Q: What does r2SCAN+D3(BJ) give for WSTe (Pm) (uniaxially strained by -1% along [010])?
A: The a-axis lattice constant is 5.918 Å, the lattice constant b is 3.299 Å, the cell length c is 13.63 Å, the crystallographic density D$_x$ is 8.575 g/cm3, the mean nearest-neighbour distance is 2.533 Å and the minimum first-shell coordination distance d$_{min}$ of W is 2.397 Å.

Q: What does DFT-PBEsol give for a two-dimensional structure of yttrium monochloride?
A: The a-axis lattice constant is 3.658 Å, the mean nearest-neighbour distance is 2.743 Å, the vertical distance between the top and bottom atoms is 6.323 Å, the minimum first-shell coordination distance d$_{min}$ of Cl is 2.743 Å and the maximum distance from Cl to its first-shell neighbors is 2.743 Å.

Q: What does PBE+D3(BJ) give for Ga$_3$InTe$_2$Se$_2$ (P3m1)?
A: The a-axis lattice constant is 3.995 Å, the cell length c is 16.30 Å, the crystallographic density D$_x$ is 5.434 g/cm3, the mean nearest-neighbour distance is 2.583 Å, the minimum first-shell coordination distance d$_{min}$ of Ga is 2.458 Å and the maximum distance from Ga to its first-shell neighbors is 2.658 Å.

Q: What does DFT-PBEsol give for ordered CsCl$_{0.6}$Br$_{0.4}$ (Cmmm) (uniaxially strained by +1% along [010])?
A: The a-axis lattice constant is 5.853 Å, the lattice constant b is 29.56 Å, the cell length c is 4.141 Å, the crystallographic density D$_x$ is 4.315 g/cm3, the mean nearest-neighbour distance is 3.564 Å and the minimum first-shell coordination distance d$_{min}$ of Cl is 3.532 Å.

Q: What does DFT-PBEsol give for Ni$_2$CoSi$_6$ (P-3m1) (uniaxially strained by +1.2% along [0001])?
A: The a-axis lattice constant is 3.773 Å, the cell length c is 9.351 Å, the crystallographic density D$_x$ is 4.966 g/cm3, the mean nearest-neighbour distance is 2.298 Å, the minimum first-shell coordination distance d$_{min}$ of Co is 2.280 Å and the maximum distance from Co to its first-shell neighbors is 2.301 Å.

Task: estimate the DFT-PBE result for Ni$_{13}$Tb$_4$C$_4$ (Cmmm).
Answer: a-axis lattice constant 11.73 Å, lattice constant b 11.99 Å and cell length c 3.864 Å

Task: estimate the DFT (LDA) result for aluminum.
Answer: a-axis lattice constant 3.991 Å, crystallographic density D$_x$ 2.819 g/cm3 and mean nearest-neighbour distance 2.822 Å
Experiment gives it a = 4.05 Å (fcc, 298 K, X-ray diffraction) and a density of 2.7 g/cm³ (cubic, 293 K).

Q: What does DFT-PBEsol give for Ni$_4$ZrAs$_2$ (P4$_2$/mnm) (+2% (001) biaxial strain)?
A: The a-axis lattice constant is 7.132 Å, the cell length c is 3.642 Å, the crystallographic density D$_x$ is 8.530 g/cm3, the mean nearest-neighbour distance is 2.408 Å, the minimum first-shell coordination distance d$_{min}$ of Zr is 2.842 Å and the maximum distance from Zr to its first-shell neighbors is 3.151 Å.

Task: estimate the DFT-PBEsol result for TlInTe5 (I-4) (I-4 order with 100% unlike pairs).
Answer: a-axis lattice constant 7.981 Å, cell length c 7.355 Å, crystallographic density D$_x$ 6.786 g/cm3 and mean nearest-neighbour distance 2.868 Å

Task: estimate the DFT-PBE result for BiInO$_2$ (P6$_3$/mmc).
Answer: a-axis lattice constant 3.592 Å, cell length c 14.14 Å, crystallographic density D$_x$ 7.480 g/cm3 and mean nearest-neighbour distance 2.326 Å

Task: estimate the DFT-PBE result for Sr$_2$H$_3$I (P-3m1).
Answer: a-axis lattice constant 4.248 Å, cell length c 7.718 Å, crystallographic density D$_x$ 4.201 g/cm3, mean nearest-neighbour distance 2.675 Å, minimum first-shell coordination distance d$_{min}$ of Sr 2.469 Å and maximum distance from Sr to its first-shell neighbors 2.471 Å
In the lab, it shows a = 4.26, c = 7.749 Å.

Task: estimate the DFT-PBE result for Li$_2$GeTeO$_6$ (R3) (+2% (0001) biaxial strain).
Answer: a-axis lattice constant 5.162 Å, cell length c 13.09 Å, crystallographic density D$_x$ 5.114 g/cm3, mean nearest-neighbour distance 1.947 Å, minimum first-shell coordination distance d$_{min}$ of Li 2.017 Å and maximum distance from Li to its first-shell neighbors 2.239 Å
In the lab, unstrained Li2GeTeO6 (R3) shows a = 4.996, c = 14.335 Å (single crystal, 273 K, single-crystal X-ray diffraction).

Q: What does rVV10 give for GaB$_3$N$_2$As$_2$ (Pmm2)?
A: The a-axis lattice constant is 3.177 Å, the lattice constant b is 6.692 Å, the cell length c is 5.529 Å, the crystallographic density D$_x$ is 3.955 g/cm3 and the mean nearest-neighbour distance is 1.644 Å.

Task: estimate the DFT-PBE result for VFeNiB (I-4).
Answer: a-axis lattice constant 8.638 Å and cell length c 4.278 Å

Task: estimate the DFT-PBE result for ErMn6Ag6 (C2/m).
Answer: a-axis lattice constant 10.32 Å, lattice constant b 9.432 Å, cell length c 5.082 Å and angle between the a and c axes of the conventional cell 118.2 °

Q: What does DFT-PBEsol give for GeSiP2 (Cm) (+4.5% biaxial strain in the (010) plane)?
A: The a-axis lattice constant is 6.807 Å, the lattice constant b is 3.411 Å, the cell length c is 6.829 Å, the crystallographic density D$_x$ is 3.781 g/cm3, the mean nearest-neighbour distance is 2.398 Å and the minimum first-shell coordination distance d$_{min}$ of Si is 2.366 Å.

Task: estimate the DFT-PBEsol result for stannic oxide (P6$_2$22).
Answer: a-axis lattice constant 5.982 Å, cell length c 6.593 Å, crystallographic density D$_x$ 3.675 g/cm3, mean nearest-neighbour distance 1.938 Å and smallest separation between any tin atom and another atom 1.938 Å
In experiments on SnO2 (cassiterite, P42/mnm), the density is 6.99 g/cm³ (pure material).

Q: What does DFT-r2SCAN give for Mo$_5$Ta$_3$ (Pmmm)?
A: The a-axis lattice constant is 3.208 Å, the lattice constant b is 4.497 Å, the cell length c is 9.130 Å, the crystallographic density D$_x$ is 12.89 g/cm3 and the mean nearest-neighbour distance is 2.753 Å.

Task: estimate the DFT-PBEsol result for BiInNi$_2$ (Pmn2$_1$) (uniaxially strained by +1.2% along [010]).
Answer: a-axis lattice constant 3.968 Å, lattice constant b 6.512 Å, cell length c 5.262 Å, crystallographic density D$_x$ 10.78 g/cm3, mean nearest-neighbour distance 2.590 Å and minimum first-shell coordination distance d$_{min}$ of Ni 2.509 Å

Task: estimate the DFT-r2SCAN result for K4AgAuBi2 (C2/m).
Answer: a-axis lattice constant 8.216 Å, lattice constant b 10.66 Å, cell length c 6.471 Å, crystallographic density D$_x$ 5.151 g/cm3, mean nearest-neighbour distance 3.191 Å and angle between the a and c axes of the conventional cell 90.59 °

Task: estimate the DFT-PBEsol result for PtRuMn$_6$N$_2$ (P4/mmm) (-1.5% (001) biaxial strain) (remark: doubtful).
Answer: a-axis lattice constant 3.726 Å, cell length c 7.657 Å, crystallographic density D$_x$ 10.21 g/cm3, mean nearest-neighbour distance 2.025 Å, minimum first-shell coordination distance d$_{min}$ of Mn 1.871 Å and maximum distance from Mn to its first-shell neighbors 1.934 Å

Q: What does DFT-PBEsol give for BiNa$_3$O$_4$ (Cmmm) (-2.4% (001) biaxial strain)?
A: The a-axis lattice constant is 6.551 Å, the lattice constant b is 9.181 Å, the cell length c is 3.343 Å, the crystallographic density D$_x$ is 5.647 g/cm3, the mean nearest-neighbour distance is 2.200 Å and the minimum first-shell coordination distance d$_{min}$ of Na is 2.301 Å.

Q: What does DFT-PBEsol give for Ni$_2$Pt$_4$Ge$_3$ (Amm2)?
A: The a-axis lattice constant is 3.257 Å, the lattice constant b is 11.75 Å, the cell length c is 6.720 Å, the crystallographic density D$_x$ is 14.41 g/cm3 and the mean nearest-neighbour distance is 2.449 Å.

Task: estimate the DFT-PBE result for tantalum(V) oxide (Cmmm) (+3% (001) biaxial strain).
Answer: a-axis lattice constant 3.987 Å, lattice constant b 13.54 Å, cell length c 3.878 Å, crystallographic density D$_x$ 7.008 g/cm3, mean nearest-neighbour distance 1.979 Å and minimum first-shell coordination distance d$_{min}$ of O 1.940 Å
Experimentally, unstrained Ta2O5 (phase not stated) has a density of 8.2 g/cm³ (given as specific gravity).